We ran PBEsol on Ca4I5Br3 in Cm and found that its cell volume per atom is 37.1 A^3/atom.
We ran GFN1-xTB (tight binding) on Sn2Ge5C in Pm, No. 6 and found that its cell volume per atom is 22.9 A^3/atom.
When Ag2Pd in C2/m, No. 12 is calculated with PBEsol, the cell volume per atom is 15.8 A^3/atom.
When rock salt PbSe is calculated with GFN1-xTB (tight binding), the cell volume per atom is 26.0 A^3/atom. Measurements on PbSe (Fm-3m) find a volume of 28.45 Å³/atom (120 K, diffraction).